FeMn2CaSr3O10 (space group I4mm, tetragonal) was studied in r²SCAN+U, where its cell volume per atom equals 12 A^3/atom. Cs2TlCd2Cl7 (space group I4/mmm) was studied in r²SCAN+rVV10, where its cell volume per atom equals 30 A^3/atom. Within r²SCAN+rVV10, C18H14BrNO (space group P21) is found to have a cell volume per atom of 10 A^3/atom. OsRuSb4 (space group P2/m, monoclinic) was studied in r2SCAN, where its cell volume per atom equals 22 A^3/atom. Within r²SCAN+rVV10, HfBa2S4 (space group Pnma, orthorhombic) is found to have a cell volume per atom of 29 A^3/atom. InAu6Mg (space group Amm2, orthorhombic) was studied in r2SCAN, where its cell volume per atom equals 18 A^3/atom. Within r²SCAN+rVV10, C14H11Br2N3O2 (space group P-1) is found to have a cell volume per atom of 11 A^3/atom. Sr2P2S6·10H2O (space group P-1, triclinic) was studied in r²SCAN+rVV10, where its cell volume per atom equals 12 A^3/atom. Experimentally, Sr2P2S6·10H2O (P-1) has a volume of 11.92 Å³/atom (223 K, diffraction).